Q: What does PET-OMat-S (machine-learned potential) give for VTa2C3 (space group P-3m1) (remark: without LO-TO splitting)?
A: The highest phonon wavenumber at q = 0 (without LO–TO splitting) is 630 cm-1.

Task: estimate the optB88-vdW result for NiAs-type PtSn (space group P63/mmc) (at 4 GPa) (remark: without LO-TO splitting).
Answer: highest phonon wavenumber at q = 0 (without LO–TO splitting) 181 cm-1

Q: What does PBE give for HfNiGe (space group F-43m) (remark: without LO-TO splitting)?
A: The highest phonon wavenumber at q = 0 (without LO–TO splitting) is 237 cm-1.

Q: What does PBEsol give for hcp Cd (space group P63/mmc) (+1.6% uniaxial strain along [0001]) (remark: doubtful; without LO-TO splitting)?
A: The highest phonon wavenumber at q = 0 (without LO–TO splitting) is 87 cm-1.

Q: What does PBEsol give for VMoN2 (space group Imm2) (remark: without LO-TO splitting)?
A: The highest phonon wavenumber at q = 0 (without LO–TO splitting) is 643 cm-1.

Task: estimate the SevenNet-0+D3(BJ) (machine-learned potential) result for BN (space group F-43m) (remark: without LO-TO splitting).
Answer: highest phonon wavenumber at q = 0 (without LO–TO splitting) 815 cm-1
When it is measured, the highest zone-centre phonon is 1055 cm⁻¹ (zinc blende, UV Raman).

Task: estimate the PBEsol result for Ge2Si (space group I41/amd) (+2% (001) biaxial strain) (remark: without LO-TO splitting).
Answer: highest phonon wavenumber at q = 0 (without LO–TO splitting) 388 cm-1

Task: estimate the PBEsol result for Ta3W3Al2 (space group R32) (remark: without LO-TO splitting).
Answer: highest phonon wavenumber at q = 0 (without LO–TO splitting) 323 cm-1

Task: estimate the PBEsol result for rhombohedral KNbO3 (space group R3m) (remark: without LO-TO splitting).
Answer: highest phonon wavenumber at q = 0 (without LO–TO splitting) 568 cm-1
Measurements on it find a highest zone-centre phonon of 600 cm⁻¹ (A1(TO) frequency).

Task: estimate the PBEsol result for InAlO3 (space group R3m) (-1.5% (0001) biaxial strain) (remark: without LO-TO splitting).
Answer: highest phonon wavenumber at q = 0 (without LO–TO splitting) 649 cm-1

Task: estimate the MACE-MPA-0 (machine-learned potential) result for HfTiNbN3 (space group I4mm) (remark: without LO-TO splitting).
Answer: highest phonon wavenumber at q = 0 (without LO–TO splitting) 564 cm-1

Q: What does PBEsol give for PbMg2N2 (space group P-3m1) (remark: without LO-TO splitting)?
A: The highest phonon wavenumber at q = 0 (without LO–TO splitting) is 464 cm-1.

Task: estimate the r2SCAN result for HfMoN2 (space group P-6m2) (remark: without LO-TO splitting).
Answer: highest phonon wavenumber at q = 0 (without LO–TO splitting) 552 cm-1

Task: estimate the MACE-MPA-0 (machine-learned potential) result for ordered Hf0.5Zr0.5VN2 (space group P4/mmm) (remark: without LO-TO splitting).
Answer: highest phonon wavenumber at q = 0 (without LO–TO splitting) 534 cm-1

Task: estimate the PET-OMAD-S (machine-learned potential) result for YGa2 (space group P6/mmm) (remark: without LO-TO splitting).
Answer: highest phonon wavenumber at q = 0 (without LO–TO splitting) 275 cm-1

Task: estimate the PBEsol result for CaCu5-type YCu5 (space group P6/mmm) (remark: without LO-TO splitting).
Answer: highest phonon wavenumber at q = 0 (without LO–TO splitting) 282 cm-1

Task: estimate the PBE+D3(BJ) result for CdCl2-type CdBr2 (remark: without LO-TO splitting).
Answer: highest phonon wavenumber at q = 0 (without LO–TO splitting) 160 cm-1

Q: What does SevenNet-0 (machine-learned potential) give for NbCo2Al (space group P4/mmm) (remark: without LO-TO splitting)?
A: The highest phonon wavenumber at q = 0 (without LO–TO splitting) is 272 cm-1.

Task: estimate the PBEsol result for L12 ScAl3 (remark: without LO-TO splitting).
Answer: highest phonon wavenumber at q = 0 (without LO–TO splitting) 338 cm-1

Q: What does PET-OMAD-S (machine-learned potential) give for ilmenite-type KSbO3 (remark: without LO-TO splitting)?
A: The highest phonon wavenumber at q = 0 (without LO–TO splitting) is 618 cm-1.

Q: What does PBEsol give for otavite (CdCO3) (remark: without LO-TO splitting)?
A: The highest phonon wavenumber at q = 0 (without LO–TO splitting) is 1389 cm-1.
Measurements on it find a highest zone-centre phonon of 1393 cm⁻¹ (powder, Raman at ambient conditions).

Q: What does LDA give for PtCuAl (space group Imm2) (remark: without LO-TO splitting)?
A: The highest phonon wavenumber at q = 0 (without LO–TO splitting) is 291 cm-1.

Q: What does PBEsol give for MgCdTe2 (space group P-4m2) (remark: without LO-TO splitting)?
A: The highest phonon wavenumber at q = 0 (without LO–TO splitting) is 255 cm-1.

Q: What does PBEsol give for ordered PtGe0.5Si0.5 (space group P4mm) (remark: without LO-TO splitting)?
A: The highest phonon wavenumber at q = 0 (without LO–TO splitting) is 332 cm-1.